{"formula": "HgO2", "sg": "Pbca", "case": "temperature: 300", "xc": "HSE06+D3", "c-axis κ_l at room temperature obtained by solving the BTE at the HSE06 level [W/m·K]": 2.36}
{"formula": "Ca2In2S5", "sg": "P-3m1", "case": "temperature: 300", "xc": "HSE06+D3", "c-axis κ_l at room temperature obtained by solving the BTE at the HSE06 level [W/m·K]": 2.18}
{"formula": "monazite LaO4P", "case": "temperature: 300", "xc": "HSE06", "c-axis κ_l at room temperature obtained by solving the BTE at the HSE06 level [W/m·K]": 3.15, "measured": "thermal conductivity 3.61 W/(m K) (polycrystal, 298 K, from thermal diffusivity)"}
{"formula": "CdAsP", "sg": "Pna21", "case": "temperature: 300", "xc": "HSE06", "c-axis κ_l at room temperature obtained by solving the BTE at the HSE06 level [W/m·K]": 7.62}
{"formula": "AlInO2", "sg": "R-3m", "case": "temperature: 300", "xc": "HSE06", "remark": "metallic, and in good metals electrons carry most of the heat; the lattice part leaves out scattering by electrons, so may be too high", "c-axis κ_l at room temperature obtained by solving the BTE at the HSE06 level [W/m·K]": 24.60}
{"formula": "HgO4Zn3", "sg": "Pmn2_1", "case": "temperature: 300", "xc": "HSE06", "c-axis κ_l at room temperature obtained by solving the BTE at the HSE06 level [W/m·K]": 7.17}
{"formula": "MgAl2S4", "sg": "P-3m1", "case": "temperature: 300", "xc": "HSE06+D3", "c-axis κ_l at room temperature obtained by solving the BTE at the HSE06 level [W/m·K]": 3.84}
{"formula": "O2SeY2", "sg": "P-3m1", "case": "temperature: 300", "xc": "HSE06", "c-axis κ_l at room temperature obtained by solving the BTE at the HSE06 level [W/m·K]": 12.87}